With optB88-vdW, we obtain for MoSi2-type Ti2Pd in I4/mmm a volume of 16.1 Å³ per atom. In experiments on Ti2Pd (I4/mmm), the volume is 16.00 Å³/atom (diffraction).
Calculations on monoclinic Si8CGe7 in C2 with PET-MAD-S 1.6 (machine-learned potential) yield a formation energy of 0.08 eV per atom.
Calculations on trigonal AgNi in P3m1 with MACE-MPA-0 (machine-learned potential) (remark: without LO-TO splitting) yield a highest zone-center phonon frequency of 244 cm⁻¹.
Calculations on orthorhombic Sc3AlN4 in Cmmm with DFT (PBEsol) yield a lowest optical phonon at the zone centre (negative if imaginary) of 175.9 cm⁻¹.
With AM05, we obtain for wurtzite InP in P63mc (+1.6% uniaxial strain along [1-100], other dimensions held) a calculated smallest direct gap of 0.607 eV. When InP (P63mc) is measured, the band gap is 1.42 eV (nanostructure, 300 K, photoluminescence).
Calculations on rhombohedral AlGaO3 in R3c ((0001)-plane biaxial strain: +3.6%, cell clamped out of plane) with DFT-LDA (remark: without LO-TO splitting) yield a highest zone-center phonon frequency of 649 cm⁻¹.
With AM05, we obtain for rhombohedral ScCdInO4 in R3m a formation energy of -2.11 eV per atom.
With DFT (PBEsol), we obtain for trigonal InAl2 in P-3m1 (remark: doubtful: the k-mesh, or the interpolation on it, may be too coarse) a density of states within about 0.2 eV of the Fermi level of 0.446 states/eV per atom.